DFT results

Within r²SCAN+rVV10, β-GeS$_2$ is found to have a number of electrons in occupied 4s states per Ge atom of 1.2, a band center ε_4s − E$_{VBM}$ of occupied Ge states of -9.64 eV, a number of electrons in occupied 4p states per Ge atom of 2.2, a number of electrons in occupied 3p states per S atom of 4.5 and a band center ε_3p − E$_{VBM}$ of occupied S states of -2.07 eV.

Within r²SCAN, Sc4Rh2In5 (space group P2/m) is found to have a width of the hyperbolic region of 0.00 eV and an average interband ε₂ between 800 and 2500 nm of 43.

Within r²SCAN+rVV10, alpha-PdCl2 (space group Pnnm) is found to have a volume per atom of 22 Å3/atom. Experimentally, it has a volume of 23.33 Å³/atom (diffraction).

monoclinic Sr2CdWO6 was studied in HSE06, where its calculated energy gap equals 4.7 eV.

the Ca-Pt-Ga compound Ca$_3$Pt$_2$Ga$_2$ (space group Pbcm) was studied in r²SCAN, where its rigidity modulus equals 32.3 GPa, its E-modulus equals 83.7 GPa, its Poisson's ratio equals 0.29, its density equals 6.90 g cm⁻³, its inverse volume compressibility equals 67.5 GPa and its universal elastic anisotropy index equals 0.26.

CaV(AsO$_4$)$_2$ (space group C2/m) was studied in r²SCAN+U, where its linear pressure coefficient of E$_g$ equals -8.2 meV/GPa, its calculated hydrostatic deformation potential of the gap (dE_g/dlnV) equals 0.50 eV, its calculated dE_g^dir/d ln V equals -0.09 eV, its log-log slope of magnetic moment versus volume equals 0.19 and its inverse volume compressibility equals 60.7 GPa.

Co(NH$_3$)$_2$Cl$_2$ (space group C2/m) was studied in r²SCAN+U+rVV10, where its rigidity modulus equals 12.1 GPa, its E-modulus equals 31.7 GPa, its Poisson's ratio equals 0.31, its density equals 2.33 g cm⁻³, its inverse volume compressibility equals 26.8 GPa and its universal elastic anisotropy index equals 0.71. Experimentally, Co(NH3)2Cl2 (α) has a density of 2.097 g/cm³.

Within r²SCAN, MoCr2Ga (space group P42/mmc) is found to have an ε$_2$ at 0.5 eV excluding the intraband (Drude) term of 76, an ε$_2$ at 0.75 eV excluding the intraband (Drude) term of 53, an ε$_2$ at 1 eV excluding the intraband (Drude) term of 43, an ε$_2$ at 1.25 eV excluding the intraband (Drude) term of 31, an ε$_2$ at 1.5 eV excluding the intraband (Drude) term of 26 and an ε$_2$ at 2 eV excluding the intraband (Drude) term of 20.

Within r²SCAN, Na4ZnO3 (space group Cc) is found to have an effective mass of electrons of 0.39 mₑ.

Ba6Mg7H26 (space group Immm) was studied in r²SCAN, where its electron density-of-states effective mass equals 1.7 mₑ, its conduction-band effective DOS at 300 K equals 5.8e+19 cm^-3, its energy separation between the two lowest conduction bands equals 0.34 eV, its effective mass of holes equals 2.0 mₑ, its hole DOS effective mass equals 4.0 mₑ and its N$_V$ (300 K) equals 2e+20 cm^-3.

PaHSeCl (space group R3m) was studied in r²SCAN+rVV10, where its ⟨V$_{Bader}$⟩(Pa) equals 19.0 Å3, its ⟨V$_{Bader}$⟩(H) equals 6.4 Å3, its ⟨V$_{Bader}$⟩(Se) equals 32.4 Å3 and its ⟨V$_{Bader}$⟩(Cl) equals 28.0 Å3.

Within r²SCAN, sodium neptunium vanadium selenide (Na$_3$NpV$_2$Se$_6$) (space group C2/m) is found to have a D(E$_F$) of 0.67 per eV per atom.

the Rh-Bi compound RhBi$_3$ (space group Pnma) was studied in r²SCAN+rVV10, where its calculated energy gap equals 0.0 eV. In experiments on it, the band gap is 0 eV (NiB3 type, orthorhombic, a metal, no gap).

the Ti-Zn-Ga compound Ti$_9$ZnGa$_2$ (space group P4/mmm) was studied in r²SCAN, where its number of electrons in occupied 3d states per Ti atom equals 3.0, its occupied Ti 3d band centre relative to E$_F$ equals -1.25 eV, its number of electrons in occupied 3d states per Zn atom equals 9.9, its occupied Zn 3d band centre relative to E$_F$ equals -7.03 eV, its number of electrons in occupied 4s states per Ga atom equals 1.2 and its occupied Ga 4s band centre relative to E$_F$ equals -7.04 eV.

the Fe-Co compound FeCo$_2$ (space group P-1) was studied in r²SCAN, where its volume magnetization μ$_{0M}$ equals 2.29 T and its spin polarization at E$_F$ equals -62 %.

Within HSE06, C5H3ClCuN2O2 (space group Pc) is found to have a max abs(m) in Cu atomic spheres of 0.72 μB.

Within r²SCAN, strontium gallium oxide (SrGa$_2$O$_4$) (space group P2$_1$/c) is found to have an effective hole mass along a direction tilted 10° from the normal to the b–c plane of 16 mₑ, an effective mass of holes in the b direction of 19 mₑ and a valence-band hole effective mass at an angle of 10° to c of 32 mₑ.

Np$_2$O$_2$Cl$_5$ (space group Cmmm) was studied in r²SCAN+rVV10, where its formation energy per atom equals -2.4 eV per atom.

Within r²SCAN, CrMnCoGa (space group F-43m) is found to have a number of electrons in occupied 3d states per Cr atom of 5.1, an occupied Cr 3d band centre relative to E$_F$ of -2.37 eV, a number of electrons in occupied 3d states per Mn atom of 5.6, an occupied Mn 3d band centre relative to E$_F$ of -2.61 eV, a number of electrons in occupied 3d states per Co atom of 7.9 and an occupied Co 3d band centre relative to E$_F$ of -1.85 eV.

Within r²SCAN, ErCo2B2 (space group #139) is found to have a reflectance dip wavelength of 400 nm and a R$_{min}$ at the reflectivity dip of 36 %.

Within r²SCAN, the Ba-Pt-Ag-In compound Ba$_2$Pt$_3$AgIn$_4$ (space group P-4m2) is found to have a width of the hyperbolic region of 0.00 eV and an average interband ε₂ between 800 and 2500 nm of 35.

the Y-Sc-Ir compound YSc$_5$Ir$_6$ (space group Cmmm) was studied in r²SCAN, where its unscreened free-carrier plasma energy ħω_p equals 4.36 eV, its smallest principal Drude plasma energy ħω_p equals 3.71 eV, its energy of the lowest-lying plasmon equals 12.83 eV, its localized surface plasmon resonance quality factor −ε$_1$/ε$_2$ at 633 nm equals 0.82, its solar-weighted absorptance of an optically thick sample equals 37 % and its luminous transmittance of a 10 nm thick film equals 43 %.

Within r²SCAN, Mg15Zr (space group P-6m2) is found to have an electric field gradient (EFG) V$_{zz}$ at zirconium nuclei of 2.55 ×10²¹ V/m², an asymmetry parameter η of the Zr EFG tensor of 0.00, a magnitude of e²qQ/h at the Zr site of 10.8 MHz and a highest-frequency Zr NQR line of 3.25 MHz.

Within r²SCAN shifted to the HSE06 gap with spin–orbit coupling, ThMgIr2H6 (space group R-3m) is found to have an ordinary refractive index at 589 nm of 4.79 and a refractive index along the c axis at 589 nm of 4.25.

the Ga-Sn compound GaSn$_5$ (space group Cmmm) was studied in r²SCAN, where its unscreened free-carrier plasma energy ħω_p equals 10.07 eV, its smallest principal Drude plasma energy ħω_p equals 9.63 eV, its energy of the lowest-lying plasmon equals 13.42 eV, its localized surface plasmon resonance quality factor −ε$_1$/ε$_2$ at 633 nm equals 1.3, its solar-weighted absorptance of an optically thick sample equals 12 % and its luminous transmittance of a 10 nm thick film equals 9 %.

Within r²SCAN shifted to the HSE06 gap, yttrium copper sulfide (Y$_2$CuS$_4$) (space group P2$_1$/c) is found to have a n(0) of 2.72, an electronic contribution to the dielectric constant of 7.42, an optical constant n at 589 nm of 2.96, a birefringence in the long-wavelength limit of 0.096, a birefringence Δn at 589 nm of 0.111 and an Abbe coefficient of 7.8.

TaNb15 (space group Cmmm) was studied in r²SCAN, where its product of resistivity and electron mean free path along the least favourable axis equals 5.65 ×10⁻¹⁶ Ω m².

vanadium chromium germanide (VCr$_5$Ge$_2$) (space group P-4m2) was studied in r²SCAN, where its magnitude of e²qQ/h at the Ge site equals 3.85 MHz and its highest-frequency Ge NQR line equals 0.623 MHz.

calcium platinum copper antimonide (Ca$_2$Pt$_4$CuSb$_3$) (space group P-4m2) was studied in r²SCAN, where its number of electrons in occupied 5d states per Pt atom equals 9.2, its occupied Pt 5d band centre relative to E$_F$ equals -3.62 eV, its number of electrons in occupied 3d states per Cu atom equals 9.8, its occupied Cu 3d band centre relative to E$_F$ equals -2.37 eV, its number of electrons in occupied 5s states per Sb atom equals 1.6 and its occupied Sb 5s band centre relative to E$_F$ equals -10.39 eV.

Within r²SCAN+rVV10, mercury tin bromide (HgSn$_2$Br$_4$) (space group Cc) is found to have a formation energy per atom of -0.6 eV per atom.

Within r²SCAN+U, Ba$_2$Fe(BO$_3$)$_2$ (space group P-1) is found to have an electric field gradient (EFG) V$_{zz}$ at boron nuclei of 2.62 ×10²¹ V/m², an asymmetry parameter η of the B EFG tensor of 0.10, a magnitude of e²qQ/h at the B site of 2.57 MHz and a highest-frequency B NQR line of 1.29 MHz.

Within r²SCAN+rVV10 shifted to the HSE06 gap, cesium cerium zinc telluride (CsCeZnTe$_3$) (space group Cmcm) is found to have a calculated absorption edge offset above E$_g$ of 0.97 eV, a direct absorption onset at α = 10 μm⁻¹ of 3.51 eV, a linear absorption coefficient (direct transitions, 589 nm) of 0.00 per μm and an ideal PCE at 0.5 μm absorber thickness (direct transitions only) of 5.0 %.